Simulation summary

- InAlS3 (space group No. 186): HSE06 hybrid DFT ΔEf -0.91 eV per atom
- CaTaB4 (space group No. 191): r2SCAN meta-GGA mass per unit volume 7.06 g/cm³, energy above the convex hull of competing phases -9 meV atom⁻¹, E_coh 6.40 eV per atom, density of states at the Fermi energy 0.30 per eV per atom
- spinel CdGa2O4 (space group Fd-3m): r2SCAN meta-GGA ΔEf -1.86 eV per atom [measured: formation enthalpy -1355 kJ/mol (298 K)]
- ScZrPt (space group No. 129): a learned potential, which relaxed it where DFT didn't MLIP-relaxed volume 19.68 A^3/atom, energy of formation from structural optimisation using only a machine-learning force field -0.753 eV per atom, ML-predicted energy above hull at the ML-relaxed geometry 153 meV atom⁻¹
- Nb-doped MoS2 (10^19 cm⁻³) grown at 475 °C with an anion share of 0.1: VASP (PBEsol with hybrid band edges) (remark: in holes, at the solubility limit) log₁₀ of the upper limit on doping in cm⁻³ 17.67
- (111)-oriented diamond with 66.7% H and 33.3% N surface termination: VASP (PBE) reaction energy for surface grafting 0.172 eV per site, ionization potential 4.23 eV
- NbCoGa5 (space group No. 123): BEEF-vdW volume 15.9 A^3/atom
- PbThF8 (space group No. 7): HSE06 hybrid DFT theoretical smallest valence-to-conduction band separation at the same k-point 4.42 eV
- Pb in the Cu matrix at −0.5 GPa and a temperature of 300 °C: PBEsol barriers and modes in the five-frequency model (remark: positive pressure is hydrostatic tension) log₁₀ D_solute (cm²/s) -16.77
- NdPt2Si2 (space group No. 129): r2SCAN meta-GGA volume 17.8 A^3/atom
- CdI2-type MgI2: rev-vdW-DF2 mass per unit volume 4.49 g/cm³ [measured: density 4.43 g/cm³ (observed density)]
- ZrBr (space group No. 166): r²SCAN+rVV10 volume 25.2 A^3/atom [measured: volume 24.86 Å³/atom (diffraction)]
- LaSBr(100) slab (space group No. 14): learned potential, on a structure that it relaxed and DFT didn't MLIP adsorption energy of CO (MLIP-relaxed structure) -0.47 eV
- 20 um 2H-Al3GaN4 with 4E15/cm3 doping: VASP (mBJ) breakdown voltage VB 11000 V, critical field Ec 6.37 MV/cm, log₁₀ tunnelling current density at breakdown -8.51 A/cm², electric field F at αe = 10⁴ cm⁻¹ 6.60 MV/cm, drift velocity of electrons at the breakdown electric field 0.695 10⁷ cm/s
- Ru3OsSi2 (space group No. 123): r2SCAN meta-GGA magnetic moment per atom 0.00 Bohr magnetons per atom
- Sr2ZrO4(100) slab (space group No. 64): r²SCAN+rVV10 surface energy per unit area 1.21 J m-2
- Rh3Zn2Ge (space group No. 63): r2SCAN meta-GGA magnetic moment per atom 0.00 Bohr magnetons per atom
- Be-doped CuAlS2 (10^16.5 cm⁻³) grown at 925 °C with an anion share of 1 and a Cu share of 1: our DFT code (r²SCAN) (remark: in holes, at the solubility limit) log₁₀ of the upper limit on doping in cm⁻³ 21.27
- TaON(211) slab (space group No. 198): r2SCAN meta-GGA (remark: perhaps lowered by a distortion) surface energy per unit area 0.69 J m-2
- La3Al (space group Pm-3m), (111) surface: DFT (PBE) work function 3.01 eV
- AuZr3N2 (space group No. 129): r2SCAN meta-GGA mass per unit volume 9.42 g/cm³, energy above the convex hull of competing phases 62 meV atom⁻¹, E_coh 6.48 eV per atom, density of states at the Fermi energy 0.32 per eV per atom
- Ni3Ag2Ge (space group No. 147): r²SCAN+rVV10 ΔEf -0.04 eV per atom
- Ga15AlO16(OH)16 (space group No. 6): r2SCAN meta-GGA magnetic moment per atom 0.00 Bohr magnetons per atom
- Pt3Sn/Re(0001) slab strained by +1.5% and held at 180 °C: RPBE lowest exchange energy Eex with the second layer 0.64 eV